r²SCAN predicts that Mn3AgO4 (space group R-3c) has a maximum site-projected spin moment of 4.270 μB. r2SCAN+D3(BJ) gives Pt₂SnSe₆ (space group P3̄m1) (ε_biax = +3% in the (0001) plane) a N(E) within ~0.2 eV of EF of 0.128 states/eV per atom, a strain energy of 19.37 meV/atom and a mean biaxial stress (tension positive) of 4.487 GPa. PBEsol+D3(BJ) predicts that Al₂ZnO₄ spinel (space group Fd3̄m) (remark: doubtful: it includes the strain energy of another functional's geometry) has a ΔEf of -2.71 eV per atom. Experimentally, it has a formation enthalpy of -2071.1 kJ/mol (cubic, 298 K). DFT-LDA gives Zn₂BaP₂ (space group P3̄m1) a volume of 20.8 Å3/atom. In experiments on Zn2BaP2 (I4/mmm), the volume is 21.37 Å³/atom (diffraction). GGA-PBEsol gives SnInAu₃Ni₃ (space group Pmm2) a volume of 16.6 Å3/atom. MACE-MPA-0+D3(BJ) (machine-learned potential) gives ordered InP₀.₅Sb₀.₅ (space group P4̄m2) a volume of 30.1 Å3/atom. GGA-PBEsol gives Ti₂CsP₂ (space group I4/mmm) (with the lattice vectors of CsMn₂P₂) a mean distance to the closest neighbouring atom of 2.588 angstrom and an average distance from the Ti site to its 4 nearest neighbors of 2.383 angstrom. PBE+U gives Mn₂CrSr₃O₉ (space group R3m) a maximum site-projected spin moment of 3.010 μB. GGA-PBEsol gives GeSi₂ (space group C2/m) a hole effective mass mh* harmonically averaged over directions of 0.163 m₀. GGA-PBEsol predicts that hcp La (relaxed from hcp) has a N(E) within ~0.2 eV of EF of 1.824 states/eV per atom, a mean Fermi speed of 3.588 10⁵ m/s and an energy relative to bcc of -106.2 meV/atom. GGA-PBEsol gives AlInO₃ (space group R3̄) a mass density of 5.970 g/cc, a mean distance to the closest neighbouring atom of 1.939 angstrom, a unit-cell parameter a of 5.108 angstrom, a c-axis lattice parameter of 14.02 angstrom and an average distance from the Al site to its 6 nearest neighbors of 1.934 angstrom. revPBE gives B1 MgS a volume of 18.6 Å3/atom. Experiment gives it a volume of 17.61 Å³/atom (diffraction). PET-OMAD-S (machine-learned potential) predicts that SnAgAu₂ (space group P6̄m2) (ε_biax = +2% in the (0001) plane) has a volume of 21.6 Å3/atom. PBE+D3(BJ) predicts that ordered GaTe₀.₅Se₀.₅ (space group P3m1) (at p = 2 GPa) has a relative volume variation of -5.607 %. DFT-LDA gives Nb₂Ti₃N₅ (space group R3̄m) (at p = 6 GPa) a N(E) within ~0.2 eV of EF of 0.401 states/eV per atom. GGA-PBE predicts that w-BN (space group P63mc) (-3% biaxial strain in the (10-10) plane) (remark: without LO-TO splitting) has an ω_max(Γ) of 1158 cm^-1. As measured, unstrained BN (hexagonal, AA' stacking, P63/mmc) has a highest zone-centre phonon of 1366 cm⁻¹ (Raman spectroscopy). DFT-LDA gives CrMoO₅S (space group Pm) ((001) biaxial strain, ε∥ = -1.5%, ε⊥ = 0) (remark: doubtful: it relaxed to a cell whose proportions differ from the given one's by over 8%) a calculated minimum direct energy gap of 1.061 eV. GGA-PBE gives VTiHfN₃ (space group P3m1) (remark: doubtful) a ΔEf of -1.40 eV per atom. GGA-PBE gives Ru₂Sc₃ (space group P6₃/m) (with the lattice vectors of Lu₃Ru₂) (remark: doubtful) a N(E) within ~0.2 eV of EF of 0.574 states/eV per atom. HSE gives TlPbI3 (space group Cmcm) a calculated minimum direct energy gap of 2.787 eV. As measured, TlPbI3 (Cmcm) has a band gap of 2.3 eV. GFN1-xTB (tight binding) gives TiO2 (space group P3221) (+1.6% uniaxial strain along [1-100], other dimensions held) (remark: doubtful) a conduction-band effective mass of 2.02 m₀. Experiment gives unstrained TiO2 (anatase, I41/amd) an electron mass of 1 m_e (smallest effective mass, slightly oxygen-deficient). GGA-PBE predicts that Sn₃Au (space group Pm3̄m) has a volume of 25.0 Å3/atom. r²SCAN gives Cs2MnTe2 (space group Ibam) a longest Mn–X distance (X = first-shell neighbor) of 2.784 angstrom. GGA-PBEsol predicts that InPt₂P (space group Pmn2₁) (-2% uniaxial deformation along [001]) has a calculated electronic band gap of 0.00 eV.